## disilicon dinitride oxide (space group Cmc2_1, #36), (010) in-plane biaxial strain of +1.2%
PBE+D4 results
volume: 12 Å³ per atom
experiment: unstrained Si2N2O (Cmc21): volume = 11.81 Å³/atom (diffraction)

## NiPd (space group P-3m1, #164)
PET-OMat-S (machine-learned potential) results
volume: 13 Å³ per atom